First-principles data

formula; space group; system; theory; remark; calculated bandgap energy [eV]; experimental value
rhombohedral zinc telluride; R-3m; -; HSE06+D3; -; 1.62; ZnTe (cubic, F-43m): band gap = 2.2 eV (298 K)
hexagonal Ni3GeTe2; P63/mmc; two-dimensional structure, 2-layer slab; DFT (LDA); -; 0.00; -
monoclinic CsRbNa2Zn2S4; C2; -; SOGGA; -; 2.36; -
rhombohedral Ba2NiGe; R3m; (11-20) facet, d_slab = 4.3 Å; hybrid DFT (HSE06); -; 0.00; -
tetragonal titanium(II) sulfide; I41md; (110) facet, d_slab = 11.3 Å; WC; doubtful: the gap is so narrow that the bands may be crossed or inverted; 0.05; -
orthorhombic Fe2Pt3Al; Cmmm; -; hybrid DFT (HSE06); -; 0.00; -
TaTi2Fe3As3; Amm2; -; hybrid DFT (HSE06); -; 0.00; -
orthorhombic In2NAs; Pmc21; (110) facet, d_slab = 16.9 Å; hybrid DFT (HSE06); -; 0.56; -
Hf5MoN6; P-62m; -; hybrid DFT (HSE06); -; 0.00; -
orthorhombic ScZnIn2; Cmcm; -; hybrid DFT (HSE06); -; 0.00; -
PuOBr; P4/nmm; (100) surface, 4.0 Å film; HSEsol; -; 2.61; -
cubic TiNb2Mo; Fm-3m; -; DFT (PBEsol); -; 0.00; -
orthorhombic La3Al3Ga; Imm2; -; DFT (PBEsol); -; 0.00; -
tetragonal Cs2HfBrCl4I; I4mm; -; evGW0@r2SCAN; -; 6.05; -
orthorhombic TiMnSb; Pnma; (010) facet, d_slab = 7.6 Å; DFT (PBEsol); doubtful; 0.00; -
tetragonal Pd2CuIn; I4/mmm; (100) facet, d_slab = 10.1 Å; hybrid DFT (HSE06); -; 0.00; -
orthorhombic barium trisulfide; Aea2; (100) facet, d_slab = 10.3 Å; hybrid DFT (HSE06); -; 2.18; BaS3 (P-421m): band gap = 2.51 eV (nanostructure, diffuse reflectance)
La3AlS6; R3; -; hybrid DFT (HSE06); -; 3.15; -
NiSeS; P213; (001) surface, 8.5 Å film; HISS; doubtful; 0.93; -
monoclinic Ge2Bi2Se5; Cm; -; r2SCAN+rVV10; -; 0.47; -
Y4ScAu5; P4/mmm; -; HISS; -; 0.00; -
monoclinic IrBiO4; P21/c; -; hybrid DFT (HSE06); -; 0.00; -
Zn2GaPN4; I-4; -; hybrid DFT (HSE06); -; 3.92; -
Mo2Co3Si4; Imm2; (100) surface, 7.7 Å film; optPBE-vdW; -; 0.00; -